Calculated properties

Calculations on Ta4La3N3 (P4/nmm) with DFT-r2SCAN yield a shear modulus of 56 GPa and a Young's modulus of 149 GPa.
Calculations on RuTiFeO6 (P21) with r2SCAN+U yield a largest atomic moment of 3.93 μB and a magnetisation of 0.00 T.
Calculations on MoVBr6 (P-6) with r2SCAN+rVV10 yield a formation energy of -0.92 eV per atom.
With DFT-PBE, we obtain for AgIrF7 (Imma) a volume of 21.7 Å³ per atom. As measured, AgIrF7 (Pnma) has a volume of 15.35 Å³/atom (diffraction).
With DFT-r2SCAN, we obtain for YSrSi4 (I-4m2) a formation energy of -0.49 eV per atom.
With r2SCAN+rVV10, we obtain for EuCO3 (R3m) a largest atomic moment of 6.77 μB, a magnetisation of 1.32 T and a lead of parallel spins over the best other order of 4 meV per magnetic atom.
With DFT-r2SCAN, we obtain for rhombohedral CsGeBr3 (R3m) a volume of 36.7 Å³ per atom.
Calculations on HgTi (P4/mmm) (no spin) with DFT-r2SCAN yield a shear modulus of 47 GPa and a Young's modulus of 125 GPa.